At the GGA-PBEsol level, ErRu2GeC in Cmcm, orthorhombic shows a calculated band gap of 0.0 eV. At the LDA+U level, BaVF6 in R-3, rhombohedral shows a highest spin magnetic moment among all atomic sites of 0.959 Bohr magnetons. According to r²SCAN, HfTiFe3Sb2 in R3m, rhombohedral has a directional harmonic mean hole mass ⟨1/mh*⟩⁻¹ of 0.620 m_0 and a 50th-percentile optical transition energy of 2.501 eV. According to GGA-PBEsol, Al5As4Sb in I-4 (+0.75% uniaxial strain along [001]) has a calculated lowest direct bandgap of 1.603 eV. At the r²SCAN level, NbMoSi in Pnma, orthorhombic shows a density of states within about 0.4 eV of the Fermi energy of 0.640 states/eV per atom. According to GGA-PBEsol, InAl3As2P2 in Pm, monoclinic (keeping the GaAl3As2P2 lattice) (remark: doubtful) has a directional harmonic mean hole mass ⟨1/mh*⟩⁻¹ of 0.270 m_0. According to HSE, Cu2Fe2TeO6 in C2/m, monoclinic has a net magnetization of 0.7 μB/atom. At the TPSS level, KCN in R3m, rhombohedral (P = 5 GPa) shows a directional harmonic mean hole mass ⟨1/mh*⟩⁻¹ of 3.333 m_0. According to SevenNet-0 (machine-learned potential), WMo2SnSe8 in P3m1, trigonal (remark: doubtful: it includes the strain energy of another functional's geometry) has a formation enthalpy of -0.5 eV atom⁻¹. According to GGA-PBEsol, Nb10Pb7 in P-31m, trigonal (-1.6% equibiaxial strain in (0001)) has a density of states within about 0.4 eV of the Fermi energy of 0.678 states/eV per atom, an energy relative to the unstrained structure of 6.110 meV/atom and a mean in-plane normal stress in the tension-positive convention of -2.792 GPa. According to r²SCAN, Mg3Ni2PdGa3 in P-6 (+1% uniaxial strain along [11-20]) (remark: doubtful) has an energy relative to the unstrained structure of 0.502 meV/atom. At the TM level, GaCl3 in P21/c, monoclinic (P = 8 GPa) shows a calculated lowest direct bandgap of 3.536 eV. At the GGA-PBEsol level, Pt4Cu3 in R3, rhombohedral shows a formation enthalpy of -0.1 eV atom⁻¹. At the GGA-PBEsol level, YPd4Cu2Si in R-3m, rhombohedral (-0.75% equibiaxial strain in (0001)) shows an atomic volume of 15 Å³/atom. According to GGA-PBEsol, RuPdNi2B2 in Fmm2, orthorhombic (-2.4% equibiaxial strain in (010)) has an atomic volume of 10 Å³/atom. According to GGA-PBEsol, CsGeBi in P63mc has an atomic volume of 37 Å³/atom. At the rVV10+SOC level, NaUO4 in R-3m, rhombohedral (+2.4% equibiaxial strain in (0001)) shows an atomic volume of 14 Å³/atom. When unstrained NaUO4 (R-3m) is measured, the volume is 13.28 Å³/atom (diffraction). At the r²SCAN level, MnFe3PtNi3 in P-4m2 shows a formation enthalpy of -0.1 eV atom⁻¹. According to DD-r2SCANH, Pb2CPNIBr in Pm, monoclinic has a calculated band gap of 2.8 eV. According to HSE06+D3, SiBr3At in Pmn21, orthorhombic has a calculated lowest direct bandgap of 4.335 eV and a directional harmonic mean hole mass ⟨1/mh*⟩⁻¹ of 1.670 m_0. At the PBEsol+SOC level, Ta5VRhSb in Pmm2 shows a net magnetization of 0.1 μB/atom. At the GGA-PBEsol level, RuNi2Pt2Pd in P4/mmm, tetragonal (remark: without LO-TO splitting) shows a highest phonon wavenumber at q = 0 (without LO–TO splitting) of 249 1/cm. At the PBEsol+DMFT level, Ba2NiPtS6 in P3m1 shows a max. long-lived d moment (PM state) of 0.000 Bohr magnetons and a max. instantaneous d moment of 1.094 Bohr magnetons. At the HSE level, Hf3Fe2Ni in I4/mmm shows a calculated band gap of 0.0 eV.